Computed values

| Crystal | Space group | System | Functional | Result | measured |
|---|---|---|---|---|---|
| KCuMnS2 | P42/mmc, no. 131 | - | r2SCAN | V/N 20.4 Å³ per atom | - |
| V2Pt3 | C2/m, no. 12 | - | r²SCAN+D4 | density 15.76 g/cm³; energy above the lowest-energy combination of other phases 45 meV atom⁻¹; density of states at the Fermi energy 0.79 per eV per atom | - |
| TlZnVO4 | R3 | - | r2SCAN | density 5.16 g/cm³; energy above the lowest-energy combination of other phases 13 meV atom⁻¹; cohesive energy Ec 4.79 eV/atom | - |
| Ba2Be3O5 | P-3c1 | - | r2SCAN | V/N 13.7 Å³ per atom | - |
| W2Re3Co3B4 | Pm, no. 6 | spin-paired calculation | r2SCAN | ΔEf -0.21 eV/atom | - |
| Zn2MnGa2N5 | P1, no. 1 | - | r²SCAN+rVV10 | ΔEf -0.38 eV/atom | - |
| RaTiO3 | Pm-3m | - | an optimally tuned hybrid with spin-orbit coupling | calculated electronic band gap 2.91 eV | - |
| Na2Li2Si3O8 | I-4, no. 82 | - | r2SCAN | V/N 11.5 Å³ per atom | - |
| cubic CsLiMoO4 | - | - | r²SCAN0 | net magnetic moment μ 0.00 μB per atom | - |
| Mn2GeS4 | Pnma, no. 62 | - | r2SCAN | largest altermagnetic band splitting 0.17 eV; mean altermagnetic band splitting 0.021 eV; stabilization energy of the best altermagnetic state over the best non-altermagnetic state 6.5 meV per magnetic atom | - |
| Li5Mn4N6 | Cm, no. 8 | - | r2SCAN | ΔEf -0.55 eV/atom | - |
| α-K2CO3 | - | - | an optimally tuned hybrid (PBE-based) | calculated optimally tuned hybrid-functional separation between the lowest direct gap and the fundamental gap 0.00 eV; optimally tuned short-range exact-exchange fraction 45.3 %; spread of the WF selected for tuning 2.54 Å² | - |
| LiMnAs | P42/mmc | - | r2SCAN | density 4.26 g/cm³; energy above the lowest-energy combination of other phases 63 meV atom⁻¹; cohesive energy Ec 3.21 eV/atom | LiMnAs (LiMnP type, P4/nmm): density = 4.02 g/cm³ (measured density) |
| Co3(PO4)2(OH)2 | P-1 | - | r²SCAN+U | V/N 9.6 Å³ per atom | - |
| NiAuGa2 | P-3m1, no. 164 | - | r2SCAN | shear modulus 24.5 GPa; Young's modulus E 69 GPa | - |
| Fe2GaMoO6 | R3, no. 146 | - | HSE06 | maximum local moment m_max 3.94 Bohr magnetons; μ_0M_s 0.79 T; magnetic energy difference ΔE = E_other − EFM (lowest-energy other order) 62 meV per magnetic atom | - |
| chalcopyrite ZnGeAs2 | I-42d, no. 122 | - | PET-MAD scaled to r²SCAN+rVV10, in a cluster expansion on structures that the potential relaxed and DFT didn't | critical temperature for disordering 1625 K; complete disordering temperature (MLIP-based cluster expansion, scaled to DFT) 1681 K; antisite fraction at 1000 K (MLIP cluster expansion scaled to DFT) 0.0 %; ordering energy ΔE_ord (CE of a machine-learned interatomic potential, with scaling to DFT) 85 meV atom⁻¹ | - |
| MgPd2Si2 | I4/mmm, no. 139 | - | r2SCAN | density 5.98 g/cm³; cohesive energy Ec 4.34 eV/atom; density of states at the Fermi energy 0.45 per eV per atom | - |
| Sc2BeGeSi | Cmmm | - | r2SCAN | net magnetic moment μ 0.00 μB per atom | - |
| Rb3NiO3 | Imm2, no. 44 | - | r2SCAN | maximum local moment m_max 1.67 Bohr magnetons; μ_0M_s 0.00 T; magnetic energy difference ΔE = E_other − EFM (lowest-energy other order) -4 meV per magnetic atom | - |
| AgHgSBr | Pmma, no. 51 | - | PBE | V/N 28.5 Å³ per atom | volume = 26.49 Å³/atom (diffraction) |
| HgPt2Se3 | R-3m, no. 166 | - | HSE06 | calculated electronic band gap 0.12 eV | - |
| Na6Fe4O9 | C2, no. 5 | - | r2SCAN | V/N 13.0 Å³ per atom | - |
| Y3In | Pm-3m, no. 221 | - | PBE | V/N 28.8 Å³ per atom | - |